r2SCAN run on C15 NbCr2 (Fd-3m), +1% biaxial strain in the (001) plane finished: atomic volume = 13.9 Å³/atom [experimental value: unstrained NbCr2 (Fd-3m): volume = 14.13 Å³/atom (diffraction)]
MACE-MPA-0 (machine-learned potential) run on CsK4ClI4 (Immm, #71) finished: compression modulus = 11 GPa
HISS run on ZrSnPt3Se10 (P3m1, #156), at 1.5 GPa finished: density of states within about 0.4 eV of the Fermi energy = 0.066 states/eV per atom
BEEF-vdW run on Cu2CdTiSTe3 (Cm, #8) finished: atomic volume = 27.8 Å³/atom